{"formula": "MgFe2Ni3Sb3", "sg": "Imm2, No. 44", "xc": "r2SCAN", "formation energy from the elements [eV/atom]": -0.20}
{"formula": "MgPo", "sg": "F-43m", "xc": "r2SCAN", "calculated density [g cm⁻³]": 5.25, "E_compound − E_competing phases [meV atom⁻¹]": -402, "cohesive energy [eV/atom]": 2.72, "measured": "MgPo (NiAs type, P63/mmc): density = 6.7 g/cm³ (calculated from lattice parameters)"}
{"formula": "PbCu2O3", "sg": "C2/c, No. 15", "xc": "r²SCAN+U", "bulk modulus B [GPa]": 90}
{"formula": "CuScSnS3", "sg": "Cmc2_1, No. 36", "xc": "r²SCAN+rVV10", "calculated density [g cm⁻³]": 4.50, "E_compound − E_competing phases [meV atom⁻¹]": 29, "cohesive energy [eV/atom]": 4.66}
{"formula": "SrCaMoTe4", "sg": "P2/m", "xc": "r²SCAN+rVV10", "calculated density [g cm⁻³]": 5.58, "E_compound − E_competing phases [meV atom⁻¹]": 50, "cohesive energy [eV/atom]": 4.10, "DOS at EF [per eV per atom]": 0.11}
{"formula": "SrYPd2Bi3", "sg": "Pmm2, No. 25", "xc": "r2SCAN", "magnetic moment [μ_B/atom]": 0.00}
{"formula": "MgAuInS2", "sg": "P4mm, No. 99", "xc": "r²SCAN+rVV10", "calculated density [g cm⁻³]": 5.99, "E_compound − E_competing phases [meV atom⁻¹]": 196, "cohesive energy [eV/atom]": 3.67}
{"formula": "CaTiP2O6", "sg": "P-1, No. 2", "xc": "r²SCAN+U", "largest atomic magnetic moment [Bohr magnetons]": 0.72, "magnetization [T]": 0.00, "energy of the lowest non-ferromagnetic order relative to the ferromagnetic state [meV per magnetic atom]": -2}
{"formula": "Ta3N4", "sg": "I-43d, No. 220", "xc": "r2SCAN", "volume [Å^3/atom]": 9.8}
{"formula": "K3Na3Ba2Sr4Ir18Ge18", "sg": "Cmm2, No. 35", "xc": "r2SCAN", "bulk modulus B [GPa]": 55}
{"formula": "beta-lead(II) oxide", "sg": "Pbcm, No. 57", "xc": "r²SCAN+rVV10", "formation energy from the elements [eV/atom]": -1.27, "measured": "formation enthalpy = -217.3 kJ/mol (at 298 K)"}
{"formula": "Ni2InGaO5", "sg": "P2", "xc": "r²SCAN+U", "formation energy from the elements [eV/atom]": -1.65}
{"formula": "BaCuFeF6", "sg": "P2_12_12_1, No. 19", "xc": "r²SCAN+U", "largest atomic magnetic moment [Bohr magnetons]": 3.43, "magnetization [T]": 0.00, "energy of the lowest non-ferromagnetic order relative to the ferromagnetic state [meV per magnetic atom]": -6}
{"formula": "kyanite (Al2SiO5)", "sg": "P-1", "xc": "HSE06", "theoretical direct gap Eg^dir [eV]": 7.82, "measured": "band gap = 9.4 eV (kyanite, 300 K, normal-incidence specular reflectance)"}
{"formula": "TiTaMn2", "sg": "Fm-3m", "case": "double counting: fixed, bands: r2scan, kelvin: 600", "xc": "r²SCAN+DMFT at 600 K with a fixed double counting, paramagnetic", "DMFT gap in the paramagnetic phase [eV]": 0.0, "m*/m_band (DMFT)": 1.25, "Sommerfeld constant per formula unit calculated within DMFT [mJ/(mol K²)]": 11.3, "long-time local moment from DMFT [Bohr magnetons]": 0.18, "equal-time local moment from DMFT [Bohr magnetons]": 1.74}
{"formula": "TcRu3", "sg": "Pmma", "xc": "r2SCAN", "calculated density [g cm⁻³]": 12.20, "E_compound − E_competing phases [meV atom⁻¹]": 27, "cohesive energy [eV/atom]": 6.33, "DOS at EF [per eV per atom]": 0.78}
{"formula": "AlC3N5", "sg": "Pmmn, No. 59", "xc": "r²SCAN+rVV10", "magnetic moment [μ_B/atom]": 0.00}
{"formula": "CoPtSn2", "sg": "P-3m1, No. 164", "xc": "PBEsol", "calculated density [g cm⁻³]": 11.26, "E_compound − E_competing phases [meV atom⁻¹]": 21, "DOS at EF [per eV per atom]": 0.55}
{"formula": "Cs9TaAs8I6", "sg": "P4, No. 75", "xc": "r²SCAN+rVV10", "calculated density [g cm⁻³]": 4.33, "E_compound − E_competing phases [meV atom⁻¹]": 76, "cohesive energy [eV/atom]": 3.12}
{"formula": "ZnMn3Te4", "sg": "P-3m1, No. 164", "xc": "r²SCAN+rVV10", "shear modulus [GPa]": 10, "modulus of elasticity in tension [GPa]": 27}
{"formula": "MnFeF5 (100)", "sg": "Pmma, No. 51", "xc": "r²SCAN+U", "specific surface energy [J/m2]": 0.46}
{"formula": "Ti4VN4 (001)", "sg": "I4/m, No. 87", "xc": "r2SCAN", "specific surface energy [J/m2]": 1.66}
{"formula": "Bi2VO4", "sg": "C2/m", "xc": "r²SCAN+U+rVV10", "volume [Å^3/atom]": 16.7}
{"formula": "GaGe14As", "sg": "F-43m, No. 216", "xc": "r2SCAN", "calculated density [g cm⁻³]": 5.24, "E_compound − E_competing phases [meV atom⁻¹]": 61, "cohesive energy [eV/atom]": 3.75, "DOS at EF [per eV per atom]": 0.06}